Calculated properties

SnGeSb4Te8 (Cm), -1% uniaxial strain along [001]
functional: PBEsol0
remark: doubtful: the step to a band edge, which was taken from another method's bands, may not hold here
computed smallest direct gap: 1.006 eV

NaTaO3 (R-3)
functional: HSE06@PBE
computed smallest direct gap: 6.734 eV
measured: NaTaO3 (orthorhombic, Pnma): band gap 4.1 eV (direct)

GaP, +2.4% biaxial strain in the (001) plane
functional: r2SCAN+D3(BJ)
computed smallest direct gap: 1.987 eV
measured: unstrained GaP (zincblende, F-43m): smallest direct gap 2.78 eV (300 K)

cubic RbPbI3 (Pm-3m), on the lattice of CsPbI3
functional: PBEsol0
computed smallest direct gap: 2.486 eV

MgTiO3 (P4mm)
functional: GW (G0W0@PBE)
computed smallest direct gap: 5.078 eV
measured: MgTiO3 (geikielite, R-3): band gap 3.7 eV

Rh2O3(II)-type In2O3
functional: RPBE
computed smallest direct gap: 1.144 eV
measured: In2O3 (bixbyite, Ia-3): optical gap 3.71 eV

Ca2VN3 (C2/c), at 6 GPa
functional: B3LYP
computed smallest direct gap: 3.350 eV

rock-salt SrSe (Fm-3m)
functional: GW (G0W0@PBE)
computed smallest direct gap: 4.171 eV
measured: smallest direct gap 4.47 eV (single crystal, optical spectra)

ordered AlAs0.5Sb0.5 (R3m)
functional: GW (G0W0@PBE)
remark: doubtful: the k-mesh, or the interpolation on it, may be too coarse
computed smallest direct gap: 1.153 eV

h-BN, -4.5% biaxial strain in the (0001) plane
functional: r2SCAN+rVV10
computed smallest direct gap: 4.524 eV
measured: BN (hexagonal (h-BN), P63/mmc): smallest direct gap 6.4 eV (film, 300 K, photocurrent spectroscopy)

cubic SrF2 (Fm-3m)
functional: GGA-PBE
computed smallest direct gap: 7.132 eV

Sb2TeSe (P3m1), +2% biaxial strain in the (0001) plane, other dimensions held
functional: HSEsol
remark: doubtful: the step to a band edge, which was taken from another method's bands, may not hold here
computed smallest direct gap: 0.236 eV

double perovskite Sr2AlSbO6
functional: WC
computed smallest direct gap: 2.279 eV

parascandolaite (KMgF3), +2% biaxial strain in the (001) plane
functional: GGA-PBE
computed smallest direct gap: 7.408 eV

HfSnS4 (P3m1), -2% biaxial strain in the (0001) plane
functional: PBE0
computed smallest direct gap: 3.261 eV

GaAl7As8 (P-4m2), +2% biaxial strain in the (001) plane
functional: r²SCAN
computed smallest direct gap: 1.579 eV

CdZnSSe (Pmm2), at 1.5 GPa
functional: HSE06@PBE
computed smallest direct gap: 2.006 eV
measured: Cd0.5Zn0.5S0.5Se0.5 (wurtzite, P63mc): band gap 2.43 eV (film, 300 K, optical transmission)

MgYGaSnN4 (Pm), on the lattice of MgInGaSnN4
functional: PBE0
computed smallest direct gap: 2.977 eV

hexagonal La2O3
functional: GW (G0W0@PBE)
computed smallest direct gap: 5.598 eV
measured: La2O3 (C-form, Ia-3): optical gap 5.6 eV (film, onset of strong absorption, UV absorption edge)

HfSSe (P3m1)
functional: HSE06@PBE
computed smallest direct gap: 2.531 eV

hexagonal GeSb4Te7 (P-3m1), +1.2% biaxial strain in the (0001) plane
functional: LDA
computed smallest direct gap: 0.174 eV

ZnSe
functional: HSEsol
computed smallest direct gap: 2.380 eV
measured: band gap 2.7 eV (zincblende, 298 K)

In2Ga2Se3Te (P3m1)
functional: HSE06@PBE
computed smallest direct gap: 0.823 eV

InGaAlP3 (P3m1), +2% biaxial strain in the (10-10) plane
functional: HSE06@PBE
computed smallest direct gap: 1.783 eV